We ran HSE06 hybrid DFT on Al₂₅Te₂P₂₇ (Imm2) (middle dopant pair) and found that its calculated widest gap near the Fermi level is 0.409 eV.

When a neutral missing sulfur atom (v_S) in a sheet of HfSSe (36 atoms per supercell) is calculated with r2SCAN meta-GGA, the calculated widest gap near the Fermi level is 1.304 eV and the calculated gap between filled and empty levels is 0.000 eV.

We ran HSE06 hybrid DFT on the sodium calcium silver bromide NaCa₂AgBr₆ (R3) and found that its calculated widest gap near the Fermi level is 4.592 eV and its calculated gap between filled and empty levels is 4.592 eV.

We ran DD-PBE0 on Tl substituting for Ga in chalcopyrite CuGaSe2 (I-42d) (1 in 8) and found that its calculated widest gap near the Fermi level is 0.635 eV and its calculated gap between filled and empty levels is 0.635 eV. When undoped CuGaSe2 (chalcopyrite, I-42d) is measured, the band gap is 1.65 eV.

We ran HISS on As substituting for N (site 3 of 4) in Sc5Al3N8 (R-3m) (3.12% As) and found that its calculated widest gap near the Fermi level is 1.167 eV and its calculated gap between filled and empty levels is 1.167 eV.

We ran r2SCAN meta-GGA on RbScSe2O6 (P63mc) and found that its calculated widest gap near the Fermi level is 4.722 eV and its calculated gap between filled and empty levels is 4.722 eV. Measurements on it find an optical gap of 4.9 eV (298 K, UV-vis diffuse reflectance).

When a cadmium dopant on a tantalum site (Cd_Ta) in B-Ta₂O₅ (C2/c) (on 1 of 8 sublattice sites) is calculated with HSE06 hybrid DFT, the calculated widest gap near the Fermi level is 2.162 eV, the calculated gap between filled and empty levels is 2.162 eV, the net spin moment of the cell is 3 μB and the largest spin moment on one atom is 1.124 μB. When undoped Ta2O5 (Amm2) is measured, the band gap is 4.0 eV (powder, diffuse reflectance).

We ran r²SCAN+rVV10 on a chromium dopant on a zinc site (Cr_Zn) in Zn₂SiO₄ (I-42d) (on 1 of 12 sublattice sites) (remark: doubtful) and found that its calculated widest gap near the Fermi level is 1.658 eV. In experiments on undoped Zn2SiO4 (willemite, R-3), the band gap is 5.4 eV.

We ran DFT (PBEsol) on the lithium strontium phosphide LiSrP (P-6m2) and found that its calculated widest gap near the Fermi level is 0.763 eV and its calculated gap between filled and empty levels is 0.763 eV.

We ran DD-RSH-CAM on Na3TaS4 (I-42m) and found that its calculated widest gap near the Fermi level is 5.135 eV and its calculated gap between filled and empty levels is 5.135 eV.

We ran HSE06+D3(BJ) on a neutral Sn vacancy (site 3 of 3) in MgSn3Zn2O6 (Cm) (24-atom cell) and found that its calculated widest gap near the Fermi level is 1.873 eV and its calculated gap between filled and empty levels is 1.044 eV.

When a selenium dopant on an iodine site (Se_I) in silver iron iodide AgFeI₄ (I-4) (dopant: Se, 5%) is calculated with HSE06 hybrid DFT (remark: not the ground state; doubtful), the calculated widest gap near the Fermi level is 0.749 eV and the calculated gap between filled and empty levels is 0.749 eV.